Simulation summary

r²SCAN+rVV10 gives orthorhombic Cl3KMg a ΔH_f of -2.3 eV per atom.
DFT-HSE06 predicts that CdCu2Se4Sn (space group No. 31) has a theoretical electronic band gap of 0.7 eV. Experimentally, CdCu2Se4Sn (stannite, I-42m) has a band gap of 0.94 eV (300 K, direct, average or recommended value).
DFT (LDA) predicts that FeB-type GeZr has a magnetic moment per atom of 0.0 μ_B/atom.
DFT-r2SCAN predicts that the (201) surface of Lu2Cu2Sn (space group P4/mbm) has a work function φ of 3.7 eV.
DFT-r2SCAN predicts that cubic InSc3 has a ΔH_f of -0.4 eV per atom.
DFT-r2SCAN predicts that Ba8Ca7MgMo8O48Sr8 (space group No. 216) has a volume per atom of 14 A^3/atom.
DFT-HSE06 predicts that Ga2GeMgN4 (space group No. 121) has a theoretical smallest direct gap of 3.43 eV and a theoretical band gap with SOC of 3.43 eV.
DFT-HSE06 predicts that wolframite-type NbO4Sc (space group No. 13) has a theoretical electronic band gap of 5.1 eV. In experiments on it, the band gap is 4.8 eV (monoclinic wolframite-type, powder, UV-vis diffuse reflectance).
DFT-r2SCAN gives NbSi (space group No. 63) a shear modulus G of 107 GPa and a modulus of elasticity in tension of 272 GPa.
HSEsol predicts that body-centered cubic Ag3O4P has a volume per atom of 13 A^3/atom. In the lab, it shows a volume of 13.68 Å³/atom (diffraction).
DFT-HSE06 predicts that PbTe3Tl4 (space group No. 140) has a theoretical smallest direct gap of 0.37 eV. As measured, it has a band gap of 0.19 eV (tetragonal, single crystal, ellipsometry / UV-vis diffuse reflectance).
DFT-r2SCAN gives a (01-18)-oriented CuLi2Zn2 surface (space group No. 166) a surface energy γ of 0.9 J/m^2.
r²SCAN, harmonic predicts that Cd2CuGaTe4 (space group No. 82) has a lowest zone-center optical phonon frequency from r2SCAN (imaginary modes shown as negative) of 42 1/cm, an ω_max(Γ) (r2SCAN, no LO-TO splitting) of 203 1/cm, a minimum r2SCAN phonon frequency at cell-doubling zone-boundary points (negative if imaginary) of 34 1/cm, a r²SCAN minimum phonon frequency (negative if imaginary, otherwise set to 0) of 0 1/cm, an ω_max (r2SCAN) of 213 1/cm and a r²SCAN mean phonon frequency of 114 1/cm.
r²SCAN+rVV10 gives Cu3InO6 (space group R-3m) a density of 4.57 g/cc, a decomposition energy (negative if stable) of 264 meV atom⁻¹ and an E_coh of 3.93 eV per atom.
DFT-r2SCAN predicts that a dilute Ag solute in Mo2C (space group P-31m) has a heat of solution of silver on the molybdenum sublattice of 2.49 eV, a solution energy of Ag on the Mo site at saturation of 2.49 eV and a volume change per Ag atom substituting for Mo of 3.0 Å^3.
r²SCAN+rVV10 predicts that Ga2SiTe (space group No. 164) has a ΔH_f of -0.1 eV per atom.
r²SCAN+rVV10 gives a (0001)-oriented Al2Se3 surface (space group No. 164) an ionisation energy of 6.5 eV.
DFT-r2SCAN gives Ba3Bi4Pt4 (space group No. 12) a magnetic moment per atom of 0.0 μ_B/atom.
HSE06, as a correction to r²SCAN+rVV10 gives the (100) surface of CaTa2O6 (space group Pm-3) (remark: the crystal distorts in a learned potential) an IP (HSE06) of 7.89 eV and a HSE06 electron affinity of 3.87 eV.
r²SCAN+rVV10 predicts that the (010) surface of La2MgSnO6 (space group P21/c) has an electron affinity (semilocal DFT) of 1.57 eV and an ionization potential (semilocal DFT) of 6.43 eV.
DFT-r2SCAN predicts that a (100)-oriented Al4Co surface (space group No. 74) (NSP calculation) has a work function φ of 4.5 eV.
DFT-r2SCAN predicts that Ge7O32OsZr8 (space group No. 82) has a volume per atom of 11 A^3/atom.
DFT-r2SCAN gives Ag24MnO32Sb7 (space group No. 5) a volume per atom of 14 A^3/atom.
DFT-r2SCAN predicts that Al8CoHf2 (space group No. 123) has a theoretical electronic band gap of 0.0 eV.